compound & symmetry & system & experiment & functional & remark & result \\
\hline
AlPdMg₅ & P4/mmm & - & - & HSE06 & doubtful: it includes the strain energy of another functional's geometry & formation energy from the elements -0.27 eV/atom \\
CdMgTe₂ & Pmc2₁ & - & - & LDA & - & average volume per atom 33.0 Å³/atom \\
Cu₄SSeTe₂ & P3m1 & (101̄0) in-plane biaxial strain of +2% & - & HSE06 & - & N(E) within ~0.2 eV of EF 0.486 states/eV per atom; E_strain -1.701 meV/atom; mean in-plane stress σ∥ (positive = tensile) -0.575 GPa \\
NiZn₅O₆ & C2/m & +4.5% shear deformation between [100] and [010] & - & HSE06 & - & largest atomic spin magnetic moment 1.732 μ_B; E_strain 5.179 meV/atom; τ_shear 3.816 GPa \\
Pb₃P₄ & P4̄3m & - & - & PBEsol & - & N(E) within ~0.2 eV of EF 0.166 states/eV per atom; modulus of rigidity (Hill average) 17.10 GPa; polycrystalline Young's modulus (Hill) 40.37 GPa; stiffness matrix element C11 39.06 GPa; stiffness matrix element C12 12.07 GPa; stiffness matrix element C44 20.03 GPa \\
Ba₄SbP & P4/mmm & - & - & LDA & - & lowest zone-center optical phonon frequency (negative if imaginary) -34.20 1/cm \\
Ga2AlP3 & I-4m2 & +0.75% biaxial strain in the (001) plane & - & WC & - & E_strain 0.948 meV/atom; mean in-plane stress σ∥ (positive = tensile) 0.980 GPa \\
Cd₄Mg₂SeSTe₄ & C2 & - & - & MS1 & - & electron effective mass 0.11 m_0 \\
CoTiGe & P6̄2m & -1.2% uniaxial deformation along [112̄0] & - & r2SCAN & - & average volume per atom 13.5 Å³/atom \\
NiMoSi₂ & Cm & - & - & HSE06 & - & N(E) within ~0.2 eV of EF 0.338 states/eV per atom; Fermi-surface average of vF 3.778 10⁵ m/s \\
hexagonal LiO & P6₃/mmc & - & volume 8.37 Å³/atom (diffraction) & r²SCAN+D3(BJ)-ATM & - & average volume per atom 7.8 Å³/atom \\
ZrSHCl & R3m & -2.4% uniaxial deformation along [11̄00] & - & HSE06+D3(BJ) & - & average volume per atom 15.8 Å³/atom \\
Co₂P₂SeS & P2₁ & - & - & PET-OMat-S+D3(BJ) (machine-learned potential) & - & formation energy from the elements -0.62 eV/atom \\
LiGaSeS & I212121 & +1.5% biaxial strain in the (001) plane & - & PBEsol & - & εs 8.4 \\
AuSbTe & C2/c & - & - & r2SCAN & - & lowest zone-center optical phonon frequency (negative if imaginary) 37.16 1/cm; orientation-averaged phonon thermal conductivity at room temperature 2.238 W m-1 K-1; lattice thermal conductivity (κxx + κyy + κzz)/3 at room temperature with one isotope per element 2.247 W m-1 K-1 \\
RhLaBN & P4/nmm & - & - & r2SCAN & - & ρ 7.870 g/cm³; average nearest-neighbor distance ⟨dNN⟩ 1.911 Å; unit cell dimension a 3.881 Å; c lattice constant 7.470 Å; average nearest-neighbor distance at the 4-coordinate Rh site 2.218 Å \\
MgBaB₂O₅ & C2 & - & - & HSE06+BSE & - & binding energy of the first direct exciton 0.903 eV; lowest bright exciton energy 5.510 eV; n_BSE(589 nm) 1.746 \\
AgScOSe & P4/nmm & - & - & r2SCAN & - & average volume per atom 16.7 Å³/atom \\
Mn₆V₃NbTa₂ & Cmmm & (010) in-plane biaxial strain of +1% & - & r2SCAN & without LO-TO splitting & maximum zone-center phonon frequency (no LO-TO splitting) 344 1/cm \\
CaNa₂GeCl₆ & R3 & - & - & r2SCAN & - & electron effective mass 1.57 m_0 \\
AlGaB₂N₄ & Pm & ε_biax = +3% in the (010) plane, all other strains zero & - & DSH & - & calculated minimum vertical band gap 5.316 eV \\
Mg2GeO4 & Fd-3m & +3.6% uniaxial strain along [001] & - & PET-OMAD-S (machine-learned potential) & - & orientation-averaged phonon thermal conductivity at room temperature 23.86 W m-1 K-1; κ_lat ⊥ c at room temperature 25.14 W m-1 K-1; κL along the c axis at room temperature 21.32 W m-1 K-1; lattice thermal conductivity (κxx + κyy + κzz)/3 at room temperature with one isotope per element 24.69 W m-1 K-1 \\
TiBaAs₂O₈ & C2/m & - & - & DD-r²SCANH & - & calculated minimum vertical band gap 5.678 eV \\
TaInTlKSe₄ & I222 & - & - & r²SCAN+D3(BJ) & - & formation energy from the elements -0.86 eV/atom \\